| Compound | Space group | System | experiment | Method | Remark | Result |
|---|---|---|---|---|---|---|
| Mg1 O2 Sn1 | - | sheet, +1% biaxial strain in its plane | - | PBE | - | ΔE vs. the undeformed cell 0.502 meV/atom; average in-plane stress (tensile positive) 0.867 N/m |
| As1 Nb2 O10 Ta1 | No. 6 | at 8 GPa | - | PBEsol | - | theoretical energy gap 0.30 eV |
| In1 N4 Sc1 Y2 | No. 139 | +1% biaxial strain in the (110) plane | - | PBE0 | - | theoretical energy gap 1.85 eV |
| AlGaN2 | R-3m | - | - | PBE | - | theoretical density 5.696 g/cm3; average nearest-neighbor distance 2.071 Å; unit-cell parameter a 2.951 Å; lattice parameter c 14.46 Å; mean Al-site bond distance (CN = 6) 2.055 Å |
| Fe1 S1 Se1 | No. 31 | - | - | PBEsol | - | lowest zone-center optical phonon frequency (negative if imaginary) 164.2 cm^-1 |
| Ga1 In2 Sb3 | No. 156 | - | - | PBE+D3 | without LO-TO splitting | top zone-centre optical mode 212 cm^-1 |
| zinc metasilicate | No. 72 | - | - | PBE | doubtful | relative energy E_rel (reference: C2/m structure) -190.9 meV/atom |
| L21 Ru2FeSn | - | - | - | PBE | - | theoretical energy gap 0.00 eV |
| N5 Sc3 Y2 | No. 166 | - | - | LDA | - | formation enthalpy -2.18 eV per atom |
| tungsten mononitride | No. 194 | -3% biaxial strain in the (0001) plane | unstrained WN (P-6m2): volume = 10.23 Å³/atom (diffraction) | r2SCAN | - | average volume per atom 9.7 Å3/atom |
| Ag1 Cu1 Ni4 Sn2 | No. 6 | +1.5% shear strain between [001] and [010] | - | PW91 | - | mean density of states in a window of roughly ±0.2 eV centred on EF 0.588 states/eV per atom |
| N2 Nb1 Zr1 | No. 123 | -3.6% biaxial strain in the (110) plane | - | r2SCAN | - | lowest zone-center optical phonon frequency (negative if imaginary) 115.4 cm^-1 |
| Cu5 Mg2 | No. 139 | +3% biaxial strain in the (001) plane, other dimensions held | - | PBE | - | mean density of states in a window of roughly ±0.2 eV centred on EF 0.342 states/eV per atom; average of the two in-plane principal stresses (tension taken as positive) 4.804 GPa |
| HfZr3C3N | R3m | +1.6% biaxial strain in the (11-20) plane | - | PET-OMat-S (machine-learned potential) | - | average volume per atom 13.0 Å3/atom |
| Al1 Ga2 N3 | No. 8 | - | - | revPBE+D3(BJ) | doubtful: it includes the strain energy of another functional's geometry | formation enthalpy -0.87 eV per atom |
| Mo1 O6 W1 | - | sheet | - | LDA | doubtful | ionization energy 8.25 eV |